| compound | space group | case | method | remark | result | measured |
|---|---|---|---|---|---|---|
| CaCoOS | Cmc2<sub>1</sub>, orthorhombic | strained +1.5% in shear between [010] and [100] | vdW-DF-cx | - | largest on-site spin moment 2.089 μ_B | unstrained CaCoOS (P63mc): ordered moment = 2.72 μB (for Co, 8 K, neutron powder diffraction) |
| Na<sub>2</sub>MnSnSTe<sub>3</sub> | Cm, monoclinic | - | DFT-r2SCAN | - | largest on-site spin moment 4.354 μ_B | - |
| VZnBr<sub>4</sub> | C2/m, monoclinic | - | DFT (LDA) | not the ground state | largest on-site spin moment 2.558 μ_B; hole effective mass m<sub>h</sub>* harmonically averaged over directions 1.651 m0 | - |
| Fe<sub>2</sub>Bi<sub>2</sub>O<sub>7</sub> | C2/m, monoclinic | - | DFT (LDA) | - | largest on-site spin moment 2.217 μ_B | - |
| cesium hexachloroplutonate(IV) (Cs<sub>2</sub>PuCl<sub>6</sub>) | P-3m1, trigonal | +1.6% isotropic strain within the (11-20) plane | LDA+U | - | largest on-site spin moment 4.002 μ_B | - |
| CaFe<sub>2</sub>I<sub>6</sub> | C2/m, monoclinic | cell parameters taken from PbFe<sub>2</sub>I<sub>6</sub> | r2SCAN+rVV10 | - | largest on-site spin moment 3.587 μ_B | - |
| Ba<sub>2</sub>CrSbO<sub>6</sub> | Fm-3m, cubic | +1.5% isotropic strain within the (111) plane | DFT-HSE06 | - | largest on-site spin moment 2.642 μ_B; strain energy E<sub>s</sub> 6.393 meV per atom; average in-plane stress (tensile positive) 5.133 GPa | - |
| Ag<sub>2</sub>CoSiO<sub>4</sub> | I-42m, tetragonal | - | DFT-HSE06 | - | largest on-site spin moment 2.629 μ_B | - |
| LiFe2IO6 | R3 | on the lattice of LiNi2IO6 | DFT-PBEsol | - | largest on-site spin moment 3.410 μ_B | - |
| CsOsF6 | R-3m | +1.2% shear strain between [1-100] and [11-20] | r2SCAN+D3(BJ) | - | largest on-site spin moment 1.669 μ_B; strain energy E<sub>s</sub> 0.058 meV per atom; τ 0.136 GPa | - |
| Ba2IrNiO6 | Fm-3m | - | DFT-HSE06 | - | largest on-site spin moment 1.794 μ_B | - |
| rhombohedral NaRuF₆ | R-3, No. 148 | - | DFT-r2SCAN | - | largest on-site spin moment 1.842 μ_B | - |
| LiFeF<sub>6</sub> | P312, trigonal | - | DD-PBE0 | - | largest on-site spin moment 2.804 μ_B | - |
| ilmenite-type manganese metastannate | R-3, rhombohedral | - | PBEsol+SOC | not the ground state | largest on-site spin moment 4.458 μ_B; max. abs. orbital moment on a single atom 0.000 μ_B | - |
| copper trifluoride (CuF<sub>3</sub>) | C2/m, monoclinic | -2.4% isotropic strain within the (001) plane | PBEsol+D3(BJ) | - | largest on-site spin moment 1.010 μ_B | - |
| CuBi<sub>2</sub>F<sub>8</sub> | C2/m, monoclinic | - | DFT-HSE06 | - | largest on-site spin moment 0.851 μ_B | - |